{"formula": "hafnium copper germanide (HfCuGe)", "sg": "P-6m2", "xc": "DFT (PBEsol)", "remark": "doubtful: it relaxed to a cell whose proportions differ from the given one's by over 8%", "computed band-gap energy [eV]": 0.0}
{"formula": "Pb2Sn2HgS5", "sg": "Cm", "case": "+1.5% biaxial strain in the (010) plane", "xc": "DFT (PBEsol)", "computed band-gap energy [eV]": 0.4}
{"formula": "AlBPSb", "sg": "P3m1", "case": "+2% biaxial strain in the (0001) plane", "xc": "SCAN0", "computed lowest direct band-gap energy E_dir [eV]": 2.310}
{"formula": "silicon-III", "observed": "volume 18.26 Å³/atom (diffraction)", "xc": "SCC-DFTB (tight binding)", "mean atomic volume [Å3/atom]": 19}
{"formula": "intermetallic Cu2Ag", "sg": "P4/nmm", "xc": "DFT (PBEsol)", "ΔHf [eV/atom]": 0.2}
{"formula": "TiRhSn", "sg": "P63/mmc", "xc": "PET-OMAD-S (machine-learned potential)", "lowest optical-branch frequency at the BZ center (negative for an imaginary mode) [1/cm]": 61.38}
{"formula": "WC-type vanadium nitride", "sg": "P-6m2", "observed": "VN (Fm-3m): shear modulus 159 GPa (isotropic average); VN (NaCl type, Fm-3m): Young's modulus 357 GPa", "xc": "r2SCAN meta-GGA", "DOS within ~0.4 eV of EF [states/eV per atom]": 0.203, "polycrystalline shear modulus in the Voigt-Reuss-Hill approximation [GPa]": 277.4, "isotropic Young's modulus in the Voigt–Reuss–Hill (VRH) scheme [GPa]": 660.7, "elastic stiffness coefficient c11 [GPa]": 668.0, "elastic stiffness coefficient c12 [GPa]": 200.8, "elastic stiffness coefficient c13 [GPa]": 132.6}
{"formula": "gallium nitride", "observed": "electron mobility 900 cm²/(V s) (hexagonal, 298 K), electron mobility 900 cm²/(V s) (bulk material), hole mobility 30 cm²/(V s) (wurtzite, highest value)", "xc": "PBEsol on HSE06 bands + spin-orbit coupling", "directionally averaged electron mobility at 300 K [cm2/V·s]": 1749, "μe in the basal plane at 300 K [cm2/V·s]": 1802, "300 K electron mobility along the crystallographic c-axis [cm2/V·s]": 1645, "mean μe in the strained plane at 300 K [cm2/V·s]": 1723, "300 K electron mobility, perpendicular to the plane of strain [cm2/V·s]": 1802, "Tr(μh)/3 at T = 300 K [cm2/V·s]": 62.37}
{"formula": "intermetallic MgScCuAg3", "sg": "R3m", "xc": "r2SCAN meta-GGA", "D_calc [g/cc]": 7.037, "mean distance to the closest neighbouring atom [Å]": 2.763, "lattice parameter along the a axis [Å]": 5.433, "c lattice constant [Å]": 12.64, "Cu–neighbour distance averaged over the 6 closest atoms [Å]": 2.626, "Ag–neighbour distance averaged over the 6 closest atoms [Å]": 2.686}
{"formula": "gold niobium selenide (Au3NbSe4)", "sg": "P-43m", "xc": "PET-MAD-S 1.6 (machine-learned potential)", "polycrystalline shear modulus in the Voigt-Reuss-Hill approximation [GPa]": 20.77, "isotropic Young's modulus in the Voigt–Reuss–Hill (VRH) scheme [GPa]": 53.88, "elastic stiffness coefficient c11 [GPa]": 97.51, "elastic stiffness coefficient c12 [GPa]": 17.61, "elastic stiffness coefficient c44 [GPa]": 12.97, "polycrystalline Poisson's ratio ν (Hill average)": 0.297}
{"formula": "NbSi4C5", "sg": "I-4", "xc": "vdW-DF3-opt1", "mean atomic volume [Å3/atom]": 11}
{"formula": "GaInSSe2", "sg": "Cc", "case": "(010) plane strained biaxially by -0.5%", "xc": "r2SCAN meta-GGA", "lowest optical-branch frequency at the BZ center (negative for an imaginary mode) [1/cm]": 50.34, "direction-averaged optical dielectric constant": 6.340, "directionally averaged long-wavelength refractive index": 2.518}